[DFT (PBE)] TiBr3, Te atom occupying a Br lattice site in a sheet, with 4.17% tellurium: vacuum work function = 4.96 eV
[r2SCAN+D3(BJ)] In3GaN4 (R3m, No. 160), neutral N vacancy (site 1 of 4), simulation box of 32 atoms: computed largest energy gap near the Fermi level = 0.941 eV, computed HOMO-LUMO energy gap ΔEHL = 0.000 eV
[B3LYP] Ge3Si3N8 (R-3m, No. 166): computed band gap = 4.43 eV
[r2SCAN+D3(BJ)] ZrNCl (R-3m, No. 166), freestanding sheet, N = 2 layers: hole effective mass (harmonic mean over directions) = 1.396 m₀
[DFT (PBEsol)] FeSi-type OsSi, neutral Si vacancy, supercell size: 32 atoms, chemical potential limit: Si-rich: defect formation enthalpy ΔHf = 2.82 eV
[HSE06 hybrid DFT] Ruddlesden–Popper KLaTiO4, (1 0 0) surface, film 9.5 angstroms in thickness: computed band gap = 4.18 eV [expt.: bulk KLaTiO4 (P4/nmm): band gap 4.09 eV (powder)]
[DFT-LDA] Zr2TiPdSi4 (Pm, No. 6): D(E) averaged from about 0.4 eV below to about 0.4 eV above EF = 0.461 states/eV per atom
[r2SCAN meta-GGA] hawleyite (CdS), (1 1 0) surface, film 6.2 angstroms in thickness: specific surface energy = 0.49 J/m2
[r2SCAN meta-GGA] K4Sn3Si9P12 (Pm, No. 6) (remark: doubtful: it includes the strain energy of another functional's geometry): enthalpy of mixing ΔH_mix from the Pnma end members KSn3P3 and KSi3P3 = 28.84 meV/atom
[SevenNet-0 (machine-learned potential)] CdZn3O4 (P3m1, No. 156), neutral Zn-on-Cd antisite defect, 32-site supercell, all Δμ = 0 relative to the elemental phases: defect formation enthalpy ΔHf = -1.10 eV
[r2SCAN meta-GGA] Cd4SSe2Te (P3m1), neutral Cd-on-Se antisite (site 2 of 2), 32-atom cell: computed largest energy gap near the Fermi level = 0.660 eV, computed HOMO-LUMO energy gap ΔEHL = 0.242 eV
[DFT (PBEsol)] SnSi2CGe2 (Imm2, No. 44), (1 0 0) surface, film 5.4 angstroms in thickness: vacuum work function = 4.73 eV
[PBE+D3(BJ)] rhombohedral Sb (R-3m, No. 166), (0001) surface, film 3.7 angstroms in thickness: electron affinity (EA) = 4.06 eV
[DFT (PBEsol)] KBiF6 (P42/mcm, No. 132): average volume per atom = 17.8 Å3/atom [expt.: KBiF6 (P-4c2): volume 17.33 Å³/atom (diffraction)]
[PBE+D3(BJ)] WVO4 (P-6m2): D(E) averaged from about 0.4 eV below to about 0.4 eV above EF = 0.258 states/eV per atom, degree of spin polarisation around EF = -31.49 %, maximum site-projected spin moment = 0.538 Bohr magnetons
[r2SCAN meta-GGA] Y2Sc2Si2O9F (P1, No. 1), middle pair: computed largest energy gap near the Fermi level = 4.474 eV, computed HOMO-LUMO energy gap ΔEHL = 0.159 eV